With r2SCAN meta-GGA, we obtain for intermetallic Mn2Al13 in P-1, no. 2 a volume of 15.6 Å3/atom.
Calculations on CuSeO4 in C2221, no. 20 with r2SCAN+U yield a volume of 14.0 Å3/atom.
With r2SCAN+rVV10, we obtain for the potassium manganese chromium telluride K2MnCr2Te6 in C2/m, no. 12 a volume of 30.9 Å3/atom.
Calculations on the rubidium gallium neptunium oxide Rb2GaNp3O12 in R-3m, no. 166 with r2SCAN meta-GGA yield a volume of 17.0 Å3/atom.
With r2SCAN+rVV10, we obtain for the potassium strontium tin chloride K2SrSnCl6 in R3, no. 146 a volume of 31.8 Å3/atom.
Calculations on K3TlCe3S8 in R-3m with r2SCAN+rVV10 yield a volume of 28.4 Å3/atom.
Calculations on Rb2PdICl3 in Amm2, no. 38 with r2SCAN+rVV10 yield a volume of 33.5 Å3/atom.
With r2SCAN meta-GGA, we obtain for intermetallic MnFeIrGa in F-43m, no. 216 a volume of 13.3 Å3/atom.
Calculations on the yttrium copper tin sulfide YCuSnS3 in Ama2, no. 40 with r2SCAN meta-GGA yield a volume of 22.1 Å3/atom.
With r2SCAN+rVV10, we obtain for Sr4BiNTe in Cmcm, no. 63 a volume of 31.4 Å3/atom.
With r2SCAN meta-GGA, we obtain for Li2SbSe3 in C2/m, no. 12 a volume of 21.4 Å3/atom.
With r2SCAN+rVV10, we obtain for (C6H4S4)(C6O2I4) in P-1, no. 2 a volume of 16.7 Å3/atom. In the lab, it shows a volume of 17.76 Å³/atom (300 K, diffraction).